First-principles data

DFT (r2SCAN) gives YFe3 (R-3m) a formation enthalpy of 0.0 eV per atom.
PET-MAD, by classical dynamics at 300 K gives Cu8Na3Se8 (P4/mmm, tetragonal) (temperature: 800) a linear CTE at 300 K (MD, universal potential) of 28.9 ppm/K.
DFT (r2SCAN) gives CuBa2O2F2 (I4/mmm, tetragonal) a volume per atom of 17 Å^3/atom.
DFT (r2SCAN) gives LuScB8 (Pmc21) a net magnetization of 0.0 μB/atom.
DFT (r2SCAN) gives Ti2NaKO4 (R-3m, rhombohedral) a formation enthalpy of -2.6 eV per atom.
hybrid DFT (HSE06) gives BiCaNa (Pnma, orthorhombic) a calculated minimum vertical gap between the valence and conduction bands of 0.82 eV.
r2SCAN+U gives Na2NiIO6 (P1) a theoretical density of 4.54 g/cc and a decomposition energy (negative if stable) of -35 meV per atom.
hybrid DFT (HSE06) gives PtSr2H6 (I4/mmm, tetragonal) a calculated minimum vertical gap between the valence and conduction bands of 2.22 eV.
r2SCAN+rVV10 predicts that Os2YSi2 (I4/mmm, tetragonal) has a formation enthalpy of -0.8 eV per atom.
r2SCAN+U gives pyrochlore Mn2Tl2O7 a max. atomic moment of 2.70 μ_B, a spontaneous magnetization of 0.57 T and an energy advantage of parallel spin alignment over the best alternative arrangement of 19 meV per magnetic atom. Experiment gives Mn2Tl2O7 (Fd-3m) an ordered moment of 2.907 μB (for Mn, neutron powder diffraction) and a saturation magnetisation of 0.4 T.
r2SCAN+rVV10 gives Cs3AsBr3Cl3 (R3c, rhombohedral) a volume per atom of 39 Å^3/atom.
DFT (PBE) predicts that RuLaLiH6 (F-43m, cubic) has a formation enthalpy of -0.5 eV per atom.
r2SCAN+rVV10 predicts that Pt2BiKO6 (Cm, monoclinic) has a theoretical density of 7.18 g/cc and a cohesive energy of 4.22 eV per atom.
DFT (r2SCAN) predicts that PtMgGe2 (Cmcm, orthorhombic) (NM calculation) has a volume per atom of 17 Å^3/atom.
r2SCAN+U gives LuFe2HfO6 (Pc) a theoretical density of 8.31 g/cc.
r2SCAN+U gives Fe3CoCs4O8 (P1, triclinic) a theoretical density of 4.95 g/cc and a decomposition energy (negative if stable) of 4 meV per atom.
DFT (PBE) predicts that RaNpO3 (Imma) has a formation enthalpy of -2.9 eV per atom.
DFT (r2SCAN) predicts that CrCsS2 (R-3m, rhombohedral) has a volume per atom of 23 Å^3/atom.
DFT (r2SCAN) gives Al6Ga3Co2Ba (P6/mmm, hexagonal) a volume per atom of 18 Å^3/atom.
r2SCAN+rVV10 predicts that rubidium monoxide (Rb2O) (R-3m, rhombohedral) has a net magnetization of 0.0 μB/atom.
DFT (PBE) gives BaDy2CoO5 (Immm) a volume per atom of 14 Å^3/atom. Measurements on BaDy2CoO5 (Immm) find a volume of 13.93 Å³/atom (diffraction).
r2SCAN+U predicts that Co9Cu2O11 (I-4m2, tetragonal) has a formation enthalpy of -1.1 eV per atom.
DFT (r2SCAN) gives LiTiF4 (I41/a) a theoretical density of 3.67 g/cc, a decomposition energy (negative if stable) of 24 meV per atom and a cohesive energy of 5.11 eV per atom.
DFT (r2SCAN) predicts that Mo2PbO6 (P4/mmm, tetragonal) has a net magnetization of 0.0 μB/atom.
r2SCAN+U predicts that ZrVF6 (P63/mmc) has a max. atomic moment of 2.27 μ_B, a spontaneous magnetization of 0.00 T and an energy advantage of parallel spin alignment over the best alternative arrangement of -3 meV per magnetic atom.
DFT (r2SCAN) predicts that EuCs2F6 (I4/mmm, tetragonal) has a formation enthalpy of -3.1 eV per atom.
DFT (r2SCAN) predicts that HfMgLi2O4 (I-4m2, tetragonal) has a theoretical density of 5.95 g/cc, a decomposition energy (negative if stable) of 13 meV per atom and a cohesive energy of 5.81 eV per atom.
DFT (r2SCAN) gives Yb2TlAsTe4 (Cmm2, orthorhombic) a calculated minimum vertical gap between the valence and conduction bands of 0.06 eV.
DFT (r2SCAN) predicts that MgBa2Li2CsF9 (P63/mmc, hexagonal) (species: F2) has a ΔE for F2 release of 11.58 eV per molecule and a first-stage gravimetric F2 release capacity of 2.3 %.
r2SCAN+rVV10 predicts that Th3SbO6 (R3m, rhombohedral) has a theoretical density of 9.10 g/cc, a decomposition energy (negative if stable) of 84 meV per atom and a cohesive energy of 7.63 eV per atom.
DFT (r2SCAN) predicts that Mn2AgTe4 (Fd-3m, cubic) has a volume per atom of 28 Å^3/atom.
DFT (r2SCAN) gives K2P4O11 (Pba2, orthorhombic) a theoretical density of 2.40 g/cc and a decomposition energy (negative if stable) of 12 meV per atom.